Calculated properties

DFT-PBE gives MnB2 (manganese boride) in P6/mmm (remark: not the ground state) a net moment of 0.60 μB per atom. Measurements on it find a saturation moment per atom of 0.0833 μB (AlB2 type, bulk magnetic measurements).

rev-vdW-DF2 gives the Co-Cu compound CoCu in Cmmm a net moment of 0.80 μB per atom.

DFT-PBEsol gives the Mn-Co-Ni compound Mn2CoNi in Pmmm (+0.75% biaxial strain parallel to (100)) a net moment of 0.16 μB per atom.

DFT-r2SCAN gives CuSnO3 (copper tin oxide) in R32 a net moment of 0.20 μB per atom.

DFT (LDA) predicts that CuAl2-type CrSb2 in I4/mcm (magnetic moments reversed on every other (100) plane) has a net moment of 0.00 μB per atom. Experiment gives CrSb2 (I4/mcm) a saturation moment per atom of 0.4 μB (saturation moment).

WC gives LiNiO2 (lithium nickel oxide) in P4/mmm a net moment of 0.00 μB per atom.

DFT-r2SCAN gives Mn2SnS4 (manganese tin sulfide) in Cmmm a net moment of 0.00 μB per atom.

r2SCAN+rVV10 gives rhombohedral Br3Cr a net moment of 0.75 μB per atom. Experiment gives it a saturation moment per atom of 0.75 μB (layered rhombohedral, magnetization).

DFT-r2SCAN gives an isolated sheet of BrINi (biaxial strain ε_∥ = +2%) a net moment of 0.67 μB per atom.

DFT-PBEsol predicts that Rb4AgFeF8 in C2/m (+2% uniaxial strain along [010], other dimensions held) (remark: not the ground state; doubtful: the k-mesh, or the interpolation on it, may be too coarse) has a net moment of 0.32 μB per atom.

DFT (LDA) predicts that the Fe-Rh-In compound Fe3Rh4In in Pmmm has a net moment of 1.54 μB per atom.

DFT (LDA) predicts that ordered Zr0.5Ti0.5Cl3 in P-31m has a net moment of 0.07 μB per atom.

WC gives FeAg in R-3m (-0.8% biaxial strain in the (10-10) plane) a net moment of 1.42 μB per atom.

DFT-PBE predicts that CdMnTe2 (cadmium manganese telluride) in Cm (-1.5% biaxial strain parallel to (001)) has a net moment of 0.00 μB per atom.

PW91 gives Bi2BrNdO4 in P4/mmm a net moment of 0.37 μB per atom.

PBE+U predicts that Li2Ag3FeF8 (lithium silver iron fluoride) in R-3m has a net moment of 0.36 μB per atom.

DFT-PBE gives Bi2I2MnP2 in R-3m a net moment of 0.71 μB per atom.

DFT-PBEsol predicts that MgCuO2 in R-3m has a net moment of 0.25 μB per atom.

DFT (LDA) gives TiV2NbO8 (titanium vanadium niobium oxide) in Cmmm a net moment of 0.25 μB per atom.

DFT (LDA) gives layered Li2MnO3 (+1.6% [010] uniaxial strain, lateral dimensions fixed) a net moment of 0.00 μB per atom.

DFT-PBEsol predicts that the Fe-Co-Pd compound Fe3Co2Pd in P-3m1 has a net moment of 2.02 μB per atom.

DFT-PBEsol gives cubic MgO4Ti2 (+2% biaxial strain parallel to (001)) a net moment of 0.04 μB per atom.

DFT-r2SCAN predicts that Cs2Ni3HfF12 (cesium nickel hafnium fluoride) in R-3m has a net moment of 0.11 μB per atom.

DFT-HSE06 gives Ag6MnO4 (silver manganese oxide) in P6_3mc a net moment of 0.20 μB per atom.

PBE+D3(BJ) predicts that MoVS4 (molybdenum vanadium sulfide) in P-3m1 (uniaxial strain ∥ [1-100]: -1%) has a net moment of 0.13 μB per atom.

DFT-PBEsol gives HfTiV2O8 in Pm (-2% biaxial strain in the (001) plane) a net moment of 0.17 μB per atom.

DFT-PBE gives CCo2OPb in Fmmm (constrained to the BaCo2CO lattice) a net moment of 0.06 μB per atom.

DFT (LDA) gives Li2FeCoO4 in C2/m a net moment of 0.12 μB per atom.

DFT (LDA) gives BaBiMnSb in I4/mmm a net moment of 0.00 μB per atom.

MS2 predicts that AgCrSeTe in R3m (+3% biaxial strain parallel to (0001)) has a net moment of 0.75 μB per atom.

LDA (VWN)+U predicts that CdNiO2 (cadmium nickel oxide) in R-3m (+2.4% biaxial strain in (0001), no Poisson relaxation) has a net moment of 0.00 μB per atom.

revTPSS predicts that the Mn-Fe-Ni compound MnFe2Ni9 in Cmmm (+1.6% biaxial strain parallel to (001)) has a net moment of 1.26 μB per atom.